First-principles data

Formula; Symmetry; Case; Theory; Remark; Result; experiment
Cu9In11Se20; I-4; -; r²SCAN+rVV10; -; "vertical energy gap from the conduction band edge to the next band up 0.59 eV; minimum VB1–VB2 splitting over states near the VBM 0.90 eV; effective hole mass mh* along the direction of smallest mass 2.05 m_0; maximum eigenvalue of the hole effective-mass tensor 2.66 m_0; depth of the highest opposite-spin valence state below the valence band maximum 0.00 eV; energy separation between the highest and second-highest valence bands at the VBM k-point 1.28 eV"; -
Cd₄O₃(OH)₂; P3̄m1, No. 164; -; r²SCAN+D4; -; "mass density 7.03 g/cm³; E_compound − E_competing phases 14 meV/atom"; -
V₂Cr₂C₃; C2/m, No. 12; -; DFT-r2SCAN; -; "rigidity modulus 137 GPa; Young's modulus (Y) 334 GPa"; -
In4Se3S; R3m; (01-15) surface; r²SCAN+rVV10; -; surface energy 0.49 J m-2; -
Y₃Si₂; P4/mbm, No. 127; -; DFT-r2SCAN; -; formation enthalpy -0.78 eV/atom; -
YIn₂Sn; P4/mmm, No. 123; -; DFT-PBEsol; -; "rigidity modulus 25 GPa; Young's modulus (Y) 67 GPa"; -
ScCd₃; P6₃/mmc, No. 194; -; DFT-r2SCAN; -; cell volume per atom 21.1 Å³ per atom; volume 21.05 Å³/atom (diffraction)
Ge₃Si; P4̄m2, No. 115; -; r²SCANh; -; cell volume per atom 21.9 Å³ per atom; -
TbZnPO; P4/nmm, No. 129; -; DFT-r2SCAN; -; formation enthalpy -2.08 eV/atom; -
NaCl-type mercury polonide(111) surface; -; -; DFT-r2SCAN; perhaps lowered by a distortion; surface energy 0.23 J m-2; -
CaPr₂BeO₅; Pna2₁, No. 33; -; DD-RSH-CAM; 4f levels left out; calculated smallest vertical gap relative to the band gap Eg, both from DD-RSH-CAM 0.00 eV; -
SrHo₂PdO₅; P4/mbm, No. 127; -; DFT-r2SCAN; 4f levels left out; calculated band gap 2.58 eV; -
ScTiAs; I4/mmm; -; DFT-r2SCAN; -; "mass density 5.19 g/cm³; E_compound − E_competing phases 11 meV/atom; cohesive energy per atom 4.97 eV/atom; N(EF) 0.55 per eV per atom"; -
YPt₂Au₃; P6/mmm, No. 191; -; DFT-r2SCAN; -; calculated band gap 0.00 eV; -
Hf₅Sn₃C; P6₃/mcm, No. 193; -; r²SCAN, intrinsic part, bands filled at 300 K; -; "unconventional spin Hall conductivity (r²SCAN, spin polarisation along the spin flow) 193 ħ/e S/cm; spin Hall conductivity (r2SCAN) -330 ħ/e S/cm"; -
NiInSb; F-43m; -; DFT (LDA); -; bulk modulus B 104 GPa; -
Li₃GaSiO₅; Pna2₁, No. 33; -; HSE06, of the electrons alone, at long wavelengths; -; "n_max − n_min 0.026; refractive index n 1.639"; -
FeAlO₃; R3̄, No. 148; -; r²SCAN+U; -; magnetic moment per atom 0.00 μB per atom; FeAlO3 (orthorhombic, Pna21): saturation moment per atom 0.08 μB (powder, approximate, spontaneous magnetization per Fe)
hexagonal MnPtGa; P6₃/mmc, No. 194; -; DFT-r2SCAN; -; "attenuation length at a wavelength of 30.4 nm from time-dependent DFT 15.4 nm; attenuation length at a wavelength of 58.4 nm from time-dependent DFT 9.2 nm; R(30.4 nm) from TDDFT 0.81 %; R(58.4 nm) from TDDFT 11.6 %"; -
Cu2Zn; P-3m1; -; r²SCAN, intrinsic part, bands filled at 300 K; -; "unconventional spin Hall conductivity (r²SCAN, spin polarisation along the spin flow) 12 ħ/e S/cm; spin Hall conductivity (r2SCAN) 76 ħ/e S/cm"; -
LuSnSbO₆; P312, No. 149; -; strained cells' stresses (r²SCAN); -; longitudinal modulus used as AMSET input 275 GPa; -
tokyoite (Ba₂MnV₂O₈(OH)); -; -; r²SCAN+U; -; bulk modulus B 80 GPa; -
Ba3CeTe7; Imm2; -; r²SCAN's bands fitted to HSE06's (with spin-orbit coupling); -; band-gap energy of the bands employed, from HSE06 with spin-orbit coupling (SOC) 0.80 eV; -
Y4Ir3Ge; Pmm2; -; DFT-r2SCAN; -; "mass density 9.54 g/cm³; E_compound − E_competing phases 42 meV/atom; cohesive energy per atom 6.09 eV/atom; N(EF) 0.49 per eV per atom"; -